Simulation summary

| compound | space group | system | method | remark | result | observed |
|---|---|---|---|---|---|---|
| tetragonal Pt2CuAl | I-4m2 | - | AM05 | - | volume per atom 13.8 Å³/atom | - |
| RePt | Pmma | - | DFT-PBEsol | - | average DOS within approximately ±0.2 eV of the Fermi level 0.882 states/eV per atom; avg. Fermi velocity vF 3.677 10⁵ m/s; arithmetic mean of the Voigt and Reuss shear moduli 148.7 GPa; E_Hill 391.8 GPa; Poisson's ratio (Voigt–Reuss–Hill average) 0.318; polycrystalline longitudinal sound velocity 5.064 km/s | - |
| B2 CuZn | - | (111)-plane biaxial strain: +2%, cell clamped out of plane | DFT-PBE | - | average DOS within approximately ±0.2 eV of the Fermi level 0.249 states/eV per atom; avg. Fermi velocity vF 12.87 10⁵ m/s | - |
| trigonal GaAl2N3 | P3m1 | - | HSE06@PBE | - | computed energy band gap 4.33 eV | GaAl2N3 (alloy, P63mc): band gap = 4.87 eV (film, optical transmittance and reflectance) |
| InAlN2 | R-3m | - | DFT (LDA) | - | volume per atom 10.2 Å³/atom | - |
| perovskite KVF3 | Pm-3m | - | DFT-PBE | not the ground state | largest local magnetic moment (spin contribution) 2.234 μ_B | - |
| O3-type NaCoO2 | - | ε_biax = +1% in the (0001) plane | DFT (r2SCAN) | - | lattice parameter a 2.913 Å; lattice parameter c 15.35 Å; crystal density 5.031 g/cm^3; mean nearest-neighbour (NN) spacing 2.036 Å; shortest O–neighbor distance in the first coordination shell 1.945 Å; largest O–ligand distance in the first coordination shell 1.945 Å | unstrained NaCoO2 (O3-type layered, R-3m): a = 2.886, c = 15.587 Å (300 K, hexagonal setting, synchrotron powder XRD) |
| cubic Ca3PbS4 | Pm-3m | - | PET-OMAD-S (machine-learned potential) | - | volume per atom 23.4 Å³/atom | - |
| hexagonal TiNb2CN2 | P-6m2 | - | DFT-PBEsol | - | bulk elastic modulus 298 GPa | - |
| cubic BP | - | ε_biax = +0.75% in the (110) plane | DFT-PBE | - | direction-averaged hole mass mh (harmonic mean) 0.282 m₀; strain energy 1.427 meV per atom; mean in-plane normal stress in the tension-positive convention 3.127 GPa | - |
| w-BN | - | +1.5% [11-20]/[0001] shear strain | WC | - | direction-averaged hole mass mh (harmonic mean) 0.704 m₀ | - |
| tetragonal Al2BP3 | I-4m2 | -1% uniaxial deformation along [100] | optB86b-vdW | - | direction-averaged hole mass mh (harmonic mean) 0.343 m₀ | - |